HSE06+D3 predicts that monoclinic PNO2F6 (C2/m) (under 2 GPa pressure) (remark: without LO-TO splitting) has a highest phonon wavenumber at q = 0 (without LO–TO splitting) of 2600 cm⁻¹.
r2SCAN gives tetragonal MgLa2Ga3 (P4/mmm) (remark: without LO-TO splitting) a highest phonon wavenumber at q = 0 (without LO–TO splitting) of 215 cm⁻¹.
r2SCAN predicts that TlKHgTe (F-43m) (remark: without LO-TO splitting) has a highest phonon wavenumber at q = 0 (without LO–TO splitting) of 115 cm⁻¹.
vdW-DF-C09 predicts that theta-Al2Cu (remark: without LO-TO splitting) has a highest phonon wavenumber at q = 0 (without LO–TO splitting) of 326 cm⁻¹.
r2SCAN gives rhombohedral MgCd4S2Se3 (R3m) (at the lattice parameters of MgZn4S2Se3) (remark: without LO-TO splitting) a highest phonon wavenumber at q = 0 (without LO–TO splitting) of 433 cm⁻¹.
PBEsol gives orthorhombic HfMoGe (Pnma) (+0.5% uniaxial strain parallel to [010]) (remark: without LO-TO splitting) a highest phonon wavenumber at q = 0 (without LO–TO splitting) of 311 cm⁻¹.
PBEsol predicts that LaLuTa2O8 (C2) (remark: without LO-TO splitting) has a highest phonon wavenumber at q = 0 (without LO–TO splitting) of 798 cm⁻¹.
rVV10 predicts that trigonal VPtS2Se2 (P3m1) (remark: without LO-TO splitting) has a highest phonon wavenumber at q = 0 (without LO–TO splitting) of 311 cm⁻¹.
PBEsol predicts that rhombohedral CsYSTe (R3m) (remark: without LO-TO splitting) has a highest phonon wavenumber at q = 0 (without LO–TO splitting) of 231 cm⁻¹.
PET-OMat-S (machine-learned potential) gives hexagonal Cd2MnS3 (P6_3mc) ((11-20) plane strained biaxially by +2%) (remark: not the ground state; without LO-TO splitting) a highest phonon wavenumber at q = 0 (without LO–TO splitting) of 299 cm⁻¹.
MACE-MPA-0 (machine-learned potential) predicts that SrNiSn2Ge (I4mm) (remark: without LO-TO splitting) has a highest phonon wavenumber at q = 0 (without LO–TO splitting) of 225 cm⁻¹.
r2SCAN gives ilmenite-type cobalt titanium trioxide (remark: without LO-TO splitting) a highest phonon wavenumber at q = 0 (without LO–TO splitting) of 680 cm⁻¹. As measured, it has a highest zone-centre phonon of 695 cm⁻¹ (powder, Raman spectroscopy).
r2SCAN predicts that AlN (aluminium nitride) ((11-20) plane strained biaxially by -1.5%) (remark: without LO-TO splitting) has a highest phonon wavenumber at q = 0 (without LO–TO splitting) of 758 cm⁻¹. Measurements on AlN (F-43m) find a highest zone-centre phonon of 646 cm⁻¹ (film, infrared spectroscopic ellipsometry).
PBE0 gives orthorhombic LiSb3O4Cl2 (Amm2) (under biaxial strain of +3% in the (100) plane, other dimensions fixed) (remark: without LO-TO splitting) a highest phonon wavenumber at q = 0 (without LO–TO splitting) of 585 cm⁻¹.
r2SCAN+rVV10 gives rhombohedral GeSb2Se4 (R-3m) (-1.5% uniaxial strain parallel to [0001]) (remark: without LO-TO splitting) a highest phonon wavenumber at q = 0 (without LO–TO splitting) of 209 cm⁻¹.
PET-MAD-S 1.6 (machine-learned potential) predicts that tetragonal ZrAuGa2 (P4/mmm) (under 1.5 GPa pressure) (remark: without LO-TO splitting) has a highest phonon wavenumber at q = 0 (without LO–TO splitting) of 235 cm⁻¹.
r2SCAN+D3(BJ) gives rhombohedral Zn3GaAlS6 (R3m) (remark: without LO-TO splitting) a highest phonon wavenumber at q = 0 (without LO–TO splitting) of 441 cm⁻¹.
HSE06 predicts that trigonal In3AlAs2Bi2 (P3m1) (remark: without LO-TO splitting) has a highest phonon wavenumber at q = 0 (without LO–TO splitting) of 333 cm⁻¹.
r2SCAN gives rhombohedral Pb4MgS4Se (R-3m) (remark: without LO-TO splitting) a highest phonon wavenumber at q = 0 (without LO–TO splitting) of 278 cm⁻¹.
HSE06 gives Rb4MgP2 (R-3m) (remark: without LO-TO splitting) a highest phonon wavenumber at q = 0 (without LO–TO splitting) of 473 cm⁻¹.
r2SCAN gives orthorhombic beryllium silicon nitride (Pna2_1) (remark: without LO-TO splitting) a highest phonon wavenumber at q = 0 (without LO–TO splitting) of 954 cm⁻¹.
PBEsol predicts that monoclinic VWCN (Pm) (remark: without LO-TO splitting) has a highest phonon wavenumber at q = 0 (without LO–TO splitting) of 708 cm⁻¹.
r2SCAN gives trigonal K3ClBr2 (P-3m1) (under 0.5 GPa pressure) (remark: without LO-TO splitting) a highest phonon wavenumber at q = 0 (without LO–TO splitting) of 174 cm⁻¹.
optPBE-vdW gives InGa4N2As3 (R3m) (remark: without LO-TO splitting) a highest phonon wavenumber at q = 0 (without LO–TO splitting) of 579 cm⁻¹.
PBEsol gives IrNi (P4/mmm) (remark: without LO-TO splitting) a highest phonon wavenumber at q = 0 (without LO–TO splitting) of 255 cm⁻¹.
r2SCAN gives monoclinic Al2Se3 (dialuminum triselenide) (Cc) (under biaxial strain of +2% in the (001) plane, other dimensions fixed) (remark: without LO-TO splitting) a highest phonon wavenumber at q = 0 (without LO–TO splitting) of 419 cm⁻¹.
r2SCAN+rVV10 gives trigonal Sn3S2Se2Te2 (P3m1) (remark: without LO-TO splitting) a highest phonon wavenumber at q = 0 (without LO–TO splitting) of 299 cm⁻¹.
r2SCAN predicts that tetragonal Be2CdPbSe4 (I-4) (remark: without LO-TO splitting) has a highest phonon wavenumber at q = 0 (without LO–TO splitting) of 461 cm⁻¹.
PBEsol gives tetragonal lead(II) titanate (remark: without LO-TO splitting) a highest phonon wavenumber at q = 0 (without LO–TO splitting) of 677 cm⁻¹. In experiments on PbTiO3 (P4mm), the highest zone-centre phonon is 626.8 cm⁻¹ (tetragonal perovskite, ceramic, 300 K, unpolarised Raman).
HSE12s predicts that tetragonal Sr4ZnIn (P4/mmm) (remark: without LO-TO splitting) has a highest phonon wavenumber at q = 0 (without LO–TO splitting) of 113 cm⁻¹.
rVV10 gives stibnite diantimony trisulfide (Pnma) (remark: without LO-TO splitting) a highest phonon wavenumber at q = 0 (without LO–TO splitting) of 313 cm⁻¹.
HSE06 predicts that tetragonal LaIrGa3 (I4mm) (at the lattice parameters of LaNiGa3) (remark: without LO-TO splitting) has a highest phonon wavenumber at q = 0 (without LO–TO splitting) of 255 cm⁻¹.